VF4 [P21/c] by DFT-HSE06 -> magnetic moment 0.20 μB/atom
PuCl3 [P63/m], biaxially strained by +3% in the (0001) plane by BLYP+U -> magnetic moment 1.25 μB/atom
CaMgVI6 [P312], biaxially strained by +1% in the (0001) plane by r2SCAN+rVV10 -> magnetic moment 0.33 μB/atom
Fe2Co3Ni [P4mm] by DFT-PBEsol -> magnetic moment 1.69 μB/atom
CaTiZnGa [F-43m], constrained to the CaScZnGa lattice by DFT-HSE06 -> magnetic moment 0.43 μB/atom
CsLi2CeCl6 [R-3] by r2SCAN+SOC -> magnetic moment 0.10 μB/atom
CrTiCoSi [F-43m] by WC -> magnetic moment 0.24 μB/atom
BaMoAsO6 [P312] by DFT-r2SCAN -> magnetic moment 0.11 μB/atom
YCo2P2 [I4/mmm] by HSE12s -> magnetic moment 0.40 μB/atom
Fe2Co3Sn [P-3m1], constrained to the Fe2Co3Ge lattice by TM -> magnetic moment 1.66 μB/atom
Sr2Fe2OSe2F2 [I4/mmm] by DFT-HSE06 -> magnetic moment 0.89 μB/atom
MgMn3SeTe3 [C2] by WC -> magnetic moment 0.00 μB/atom
Mn2CoSn [F-43m], ε_biax = +2% in the (111) plane, all other strains zero by WC (remark: doubtful: the run may have ended in a false, metastable or unconverged electronic or spin state) -> magnetic moment 2.00 μB/atom [experiment: unstrained Mn2CoSn (F-43m): saturation moment per atom 0.745 μB (polycrystal, 5 K, SQUID)]
MnCu5 [Cmmm] by DFT-r2SCAN -> magnetic moment 0.70 μB/atom
MoVTe4 [P-6m2] by optB88-vdW -> magnetic moment 0.16 μB/atom
FeIr3 [P4/mmm], biaxially strained by +2.25% in the (001) plane by DFT-HSE06 -> magnetic moment 0.00 μB/atom